At the WC level, Cs3Cl2Br in Immm (remark: without LO-TO splitting) shows a highest zone-center phonon of 115 cm-1. At the GGA-PBE level, Ba3SeTe2 in P-6m2 (remark: without LO-TO splitting) shows a highest zone-center phonon of 135 cm-1. According to GGA-PBEsol, Ga-I (+0.5% biaxial strain in the (100) plane) (remark: doubtful: the k-mesh, or the interpolation on it, may be too coarse; without LO-TO splitting) has a highest zone-center phonon of 239 cm-1. As measured, unstrained Ga (Cmce) has a highest zone-centre phonon of 246 cm⁻¹ (Raman scattering). According to MACE-MPA-0 (machine-learned potential), K3Ta2NbS9 in P4/mmm (remark: without LO-TO splitting) has a highest zone-center phonon of 337 cm-1. According to DFT-LDA, tetragonal barium zirconium sulfide (Ba2ZrS4) in I4/mmm, #139 (-0.5% biaxial strain in the (001) plane) (remark: without LO-TO splitting) has a highest zone-center phonon of 402 cm-1. According to PBE+D3, hexagonal ordered In0.5Ga0.5Se in P-6m2, #187 (remark: without LO-TO splitting) has a highest zone-center phonon of 283 cm-1. At the GGA-PBEsol level, NiIn2 in P-3m1 (remark: without LO-TO splitting) shows a highest zone-center phonon of 211 cm-1. At the DFT-LDA level, a sheet of MoTe2 (+2% biaxial strain in its plane) (remark: without LO-TO splitting) shows a highest zone-center phonon of 298 cm-1. According to MEAM (force field), monoclinic Mn-Fe-Ni compound MnFe4Ni5 in P2/m, #10 (remark: without LO-TO splitting) has a highest zone-center phonon of 283 cm-1. According to PBE+D3(BJ), hexagonal MoWO2S2 in P-6m2, #187 (at 4 GPa) (remark: without LO-TO splitting) has a highest zone-center phonon of 678 cm-1. According to GGA-PBE, rock-salt AgCl in Fm-3m (remark: without LO-TO splitting) has a highest zone-center phonon of 93 cm-1. Measurements on AgCl (Fm-3m) find a highest zone-centre phonon of 119 cm⁻¹ (25 K, far-infrared reflection). According to GGA-PBEsol, PtPdSi2 in P21/m (remark: without LO-TO splitting) has a highest zone-center phonon of 394 cm-1. At the PET-OMat-S (machine-learned potential) level, monoclinic zirconium vanadium silicide (ZrV3Si4) in Pm, #6 (remark: without LO-TO splitting) shows a highest zone-center phonon of 457 cm-1. According to GGA-PBE, tetragonal yttrium gallium nitride (YGaN2) in P4/mmm, #123 (remark: without LO-TO splitting) has a highest zone-center phonon of 528 cm-1. According to GGA-PBE, Na4NBr in P-6m2 (on the lattice of Na4NCl) (remark: without LO-TO splitting) has a highest zone-center phonon of 335 cm-1. At the MACE-MPA-0 (machine-learned potential) level, orthorhombic cadmium zinc telluride (Cd2ZnTe3) in Imm2, #44 (remark: without LO-TO splitting) shows a highest zone-center phonon of 159 cm-1.